DFT results

- manganese disulfide (MnS₂) (space group P3̄m1): r2SCAN+rVV10 largest local magnetic moment (spin contribution) 3.112 μ_B, local orbital moment on the most magnetic species -0.001 μ_B; vs measured: MnS2 (Pa-3): ordered moment 5 μB (for Mn, 4.2 K)
- sodium iron trifluoride (NaFeF₃) (space group Pnma): DFT-HSE06 largest local magnetic moment (spin contribution) 3.595 μ_B; vs measured: ordered moment 4.246 μB (for Fe, 2 K, neutron powder diffraction)
- MgSiO3 post-perovskite (space group Cmcm), Nb substituting for Si, 1 in 12: DFT-r2SCAN (remark: doubtful: two programs disagree under PBEsol) largest local magnetic moment (spin contribution) 0.506 μ_B
- BaHfAs₂O₈ (space group C2/m), N_{O} (site 2 of 3), sublattice concentration 1/24: DFT-r2SCAN (remark: doubtful: two programs disagree under PBEsol) largest local magnetic moment (spin contribution) 0.592 μ_B
- SrNi₂F₆ (space group P3̄1m): r2SCAN+rVV10 largest local magnetic moment (spin contribution) 1.755 μ_B
- Ba₂LaTaO₆ (space group R3̄), Na_{Ta}, sublattice concentration 1/4: DFT-PBEsol largest local magnetic moment (spin contribution) 0.439 μ_B
- MoGeO₄ (space group I4₁md): HSE12 largest local magnetic moment (spin contribution) 1.288 μ_B
- Fe2SnF6 (space group C2/m): DFT-PBEsol largest local magnetic moment (spin contribution) 3.523 μ_B
- Cd₃Zn₄O₇ (space group R3m), Va_{Cd}[0] (site 2 of 3), 42-atom simulation cell: DFT-r2SCAN largest local magnetic moment (spin contribution) 0.475 μ_B
- VSn₄Se₁₀ (space group C2/m): HSE06+D3(BJ) largest local magnetic moment (spin contribution) 1.886 μ_B
- (100) Cs₂VF₄ surface (space group I4/mmm), film 4.2 angstroms in thickness: HSE03 (remark: not the ground state) largest local magnetic moment (spin contribution) 2.393 μ_B
- AgCN4H4 (space group P-1), neutral H interstitial, 40-atom cell: r2SCAN+D3(BJ) (remark: doubtful: differences from other cells or methods may come from unequal k-meshes, smearings or other settings) largest local magnetic moment (spin contribution) 0.224 μ_B
- Nd₂CN₂O₂ (space group P3̄m1): PBEsol+SOC largest local magnetic moment (spin contribution) 2.790 μ_B, maximum absolute m_orb over all atomic sites 2.344 μ_B
- Na5HCl4 (space group I4/mmm), neutral Na vacancy (next to 2 Cl and 4 H), 30-atom cell: DFT-r2SCAN (remark: doubtful) largest local magnetic moment (spin contribution) 0.854 μ_B
- Ba6Os2N6O (space group R-3): DFT-HSE06 (remark: doubtful: the cells may be in different spin or electronic states, so their differences needn't come from the stated change) largest local magnetic moment (spin contribution) 0.484 μ_B
- SrEuMg2Bi4 (space group Cmcm): WC largest local magnetic moment (spin contribution) 6.744 μ_B